{"compound": "GaAgGeTe4", "space_group": "I-4", "method": "HSE06+D3", "calculated minimum direct energy gap [eV]": 1.69, "crystal density [g cm⁻³]": 6.17, "decomposition energy (negative if stable) [meV/atom]": -5}
{"compound": "Y4LaN5", "space_group": "R-3m", "method": "r²SCAN", "calculated minimum direct energy gap [eV]": 0.78}
{"compound": "RbSbAs", "space_group": "C2/m", "method": "HSE", "calculated minimum direct energy gap [eV]": 1.08}
{"compound": "FeAlSb2O8", "space_group": "P2/m", "method": "HSE", "calculated minimum direct energy gap [eV]": 3.54, "crystal density [g cm⁻³]": 5.94}
{"compound": "Mg5Po3Te2", "space_group": "Cmc21", "method": "HSE", "calculated minimum direct energy gap [eV]": 2.44}
{"compound": "HfSnCl6", "space_group": "P-31c", "method": "HSE", "calculated minimum direct energy gap [eV]": 3.42}
{"compound": "InCsI4", "space_group": "I41/a", "method": "HSEsol", "calculated minimum direct energy gap [eV]": 3.26, "crystal density [g cm⁻³]": 4.20}
{"compound": "PbKCs2F6", "space_group": "Fm-3m", "method": "HSE", "calculated minimum direct energy gap [eV]": 1.55}
{"compound": "CrSb3O6", "space_group": "R3c", "method": "r²SCAN+U", "calculated minimum direct energy gap [eV]": 2.83}
{"compound": "CuCs2As2O7", "space_group": "Imm2", "method": "r²SCAN", "calculated minimum direct energy gap [eV]": 1.94}
{"compound": "Zn2AlCr3O8", "space_group": "R-3m", "method": "r²SCAN", "calculated minimum direct energy gap [eV]": 2.81}
{"compound": "CaS2", "space_group": "P63/mmc", "method": "HSE06+D3", "calculated minimum direct energy gap [eV]": 3.10, "crystal density [g cm⁻³]": 2.15}
{"compound": "TaTl2LiTe4", "space_group": "I-42m", "method": "r²SCAN+rVV10", "calculated minimum direct energy gap [eV]": 1.46}
{"compound": "beta-lutetium borate", "method": "GGA-PBE", "calculated minimum direct energy gap [eV]": 5.38}
{"compound": "strontium nickel tungstate (Sr2NiWO6)", "space_group": "I4/m", "experiment": "band gap = 3.17 eV (powder, diffuse reflectance)", "method": "GGA-PBE", "calculated minimum direct energy gap [eV]": 1.57}
{"compound": "Sr2As2O2Se3", "space_group": "C2/c", "method": "HSE", "calculated minimum direct energy gap [eV]": 2.28}
{"compound": "CoPO3F", "space_group": "Cmc21", "method": "r²SCAN+U+rVV10", "calculated minimum direct energy gap [eV]": 3.60}
{"compound": "ferric chloride (FeCl3)", "space_group": "C2/m", "method": "r²SCAN", "calculated minimum direct energy gap [eV]": 1.34}
{"compound": "Mn2NiO6", "space_group": "P-31m", "method": "GGA-PBE", "calculated minimum direct energy gap [eV]": 1.52}
{"compound": "magnesium dimolybdate (MgMo2O7)", "space_group": "C2", "method": "HSE", "calculated minimum direct energy gap [eV]": 5.75, "crystal density [g cm⁻³]": 2.04, "decomposition energy (negative if stable) [meV/atom]": 61}
{"compound": "LiAuC2", "space_group": "P-6m2", "method": "r²SCAN", "calculated minimum direct energy gap [eV]": 1.80}
{"compound": "Li6Zn4O7", "space_group": "R3", "method": "HSE", "calculated minimum direct energy gap [eV]": 3.97}
{"compound": "BaNaP", "space_group": "P63/mmc", "method": "HSEsol", "calculated minimum direct energy gap [eV]": 1.42, "crystal density [g cm⁻³]": 3.84}
{"compound": "BeBaSi2Te6", "space_group": "I4/mcm", "method": "HSE", "calculated minimum direct energy gap [eV]": 1.56}